## tetragonal Cu7SnBi (P4/nmm)
r²SCAN results
formation enthalpy: 0.1 eV/atom

## tetragonal PbBiO2I (P4/mmm)
HSE results
formation enthalpy: -1.1 eV/atom

## L12 TiNi3 (Pm-3m)
BEEF-vdW results
formation enthalpy: -0.5 eV/atom
measured: TiNi3 (P63/mmc): formation enthalpy = -175 kJ/mol (solution calorimetry in liquid Al)

## orthorhombic BN (Fmm2)
vdW-DF-cx results
formation enthalpy: -1.3 eV/atom
measured: BN (P63/mmc): formation enthalpy = -250 kJ/mol (298 K, NIST-JANAF thermochemical tables)

## trigonal CaAl3GeS5 (P-3m1)
r²SCAN results
formation enthalpy: -1.3 eV/atom

## rhombohedral Ce2Co3Ga (R-3m)
GGA-PBE results
formation enthalpy: -0.3 eV/atom

## Mn3O5 (P-1)
r2SCAN+U results
formation enthalpy: -1.9 eV/atom

## hexagonal LiYAs (P6_3/mmc)
GGA-PBE results
formation enthalpy: -1.0 eV/atom

## cubic Rb2KCrF6
r²SCAN results
formation enthalpy: -3.1 eV/atom

## tetragonal TiTaSb (I4/mmm)
GGA-PBE results
formation enthalpy: -0.3 eV/atom

## tetragonal Fe2RhP (I-4)
r²SCAN results
formation enthalpy: -0.3 eV/atom

## orthorhombic Sc2Rh5B2 (Pbam)
r²SCAN results
formation enthalpy: -0.8 eV/atom

## tetragonal PuAu2Si2 (I4/mmm)
r²SCAN results
formation enthalpy: -0.5 eV/atom

## orthorhombic W2Re4B3 (Ibam)
r²SCAN results
formation enthalpy: -0.2 eV/atom

## cubic MnRuPt6 (Fm-3m)
r²SCAN results
formation enthalpy: -0.3 eV/atom

## rhombohedral Mg2FeWO6 (R3)
GGA-PBE results
formation enthalpy: -2.1 eV/atom